DFT results

Crystal  Symmetry  Case  Method  Remark  Result  measured
wurtzite-stannite copper cadmium germanium sulfide  -  substitutional Au on the Cd site, x_Au = 25%  SOGGA  -  theoretical largest spacing between adjacent energy levels near the Fermi level 0.472 eV; theoretical energy gap between occupied and unoccupied states 0.000 eV  undoped Cu2CdGeS4 (orthorhombic wurtzite-like, Pmn21): band gap 2.05 eV (quoted from earlier experiment)
cubic La₃Au₃Sb₄  I4̄3d  -  HSE06 hybrid DFT  -  theoretical largest spacing between adjacent energy levels near the Fermi level 0.914 eV; theoretical energy gap between occupied and unoccupied states 0.914 eV  band gap 0.15 eV (polycrystal, optical reflectivity)
ZrSeTe  -  freestanding sheet  HSE12s  -  theoretical largest spacing between adjacent energy levels near the Fermi level 0.442 eV; theoretical energy gap between occupied and unoccupied states 0.442 eV  -
Cd3ZnSeTe3  Pmm2  -  HSE06 hybrid DFT  -  theoretical largest spacing between adjacent energy levels near the Fermi level 1.501 eV; theoretical energy gap between occupied and unoccupied states 1.501 eV  -
monoclinic MgMnBi₂S₄Br₂  C2/m  -  B3PW91  not the ground state  theoretical largest spacing between adjacent energy levels near the Fermi level 2.631 eV; theoretical energy gap between occupied and unoccupied states 2.631 eV; maximum local spin moment 4.487 μ_B  -
trigonal SnPtS₄  P3̄m1  -  HSE06+D3(BJ)  -  theoretical largest spacing between adjacent energy levels near the Fermi level 1.168 eV; theoretical energy gap between occupied and unoccupied states 1.168 eV  -
laurionite-type BaHOI  -  substitutional Cs on the Ba site, x_Cs = 6.25%  HSE06 hybrid DFT  -  theoretical largest spacing between adjacent energy levels near the Fermi level 5.020 eV; theoretical energy gap between occupied and unoccupied states 0.000 eV  -
triclinic ordered Mg₀.₁₂₅Zn₀.₈₇₅S₀.₅Se₀.₅  P1  neutral Se vacancy (site 2 of 4), 32 atoms/cell  DFT (PBEsol)  -  theoretical largest spacing between adjacent energy levels near the Fermi level 1.953 eV; theoretical energy gap between occupied and unoccupied states 1.953 eV  -
triclinic Ba₂LaRuO₆  P1̄  substitutional Rb on the Ba site, 1 of 6 replaced  HISS  not the ground state; doubtful  theoretical largest spacing between adjacent energy levels near the Fermi level 0.952 eV  -
monoclinic ordered GeS₀.₁₂₅Se₀.₇₅Te₀.₁₂₅  Pm  substitutional Ga on the Ge site (site 1 of 8), 1 of 16 replaced  HSE06 hybrid DFT  -  theoretical largest spacing between adjacent energy levels near the Fermi level 0.462 eV; theoretical energy gap between occupied and unoccupied states 0.000 eV  -
trigonal KLi₂LuSb₂  P3̄m1  substitutional Hf on the Lu site, 1 of 4 replaced  HSE06 hybrid DFT  -  theoretical largest spacing between adjacent energy levels near the Fermi level 0.495 eV; theoretical energy gap between occupied and unoccupied states 0.000 eV; net spin magnetization integrated over the cell 1 μ_B; maximum local spin moment 0.460 μ_B  -
wurtzite-stannite copper zinc silicon selenide  -  -  DD-PBE0  -  theoretical largest spacing between adjacent energy levels near the Fermi level 1.410 eV; theoretical energy gap between occupied and unoccupied states 1.410 eV  band gap 2.2 eV (orthorhombic, wurtzite-derived)